{"compound": "Hf2 Ir1 Si4 Zr1", "space_group": "Pm, #6", "method": "PET-OMat-S (machine-learned potential)", "formation enthalpy [eV per atom]": -0.65}
{"compound": "Ge4 Si3 Sn1", "space_group": "P3m1, #156", "system": "under +3% shear between [0001] and [1-100]", "method": "optB88-vdW", "density of states within about 0.2 eV of the Fermi energy [states/eV per atom]": 0.097}
{"compound": "rock-salt GaN", "space_group": "Fm-3m", "method": "DFT-PBE", "remark": "without LO-TO splitting", "highest Γ-point phonon frequency [cm⁻¹]": 206, "observed": "GaN (F-43m): highest zone-centre phonon 552 cm⁻¹"}
{"compound": "wolframite-type ScTaO4", "space_group": "P2/c", "system": "-4.5% biaxial strain in the (001) plane, other dimensions held", "method": "PET-MAD-S 1.6+D3(BJ) (machine-learned potential)", "strain energy Es [meV atom⁻¹]": 65.59, "direction-averaged in-plane stress σip (positive for tension) [GPa]": -21.94}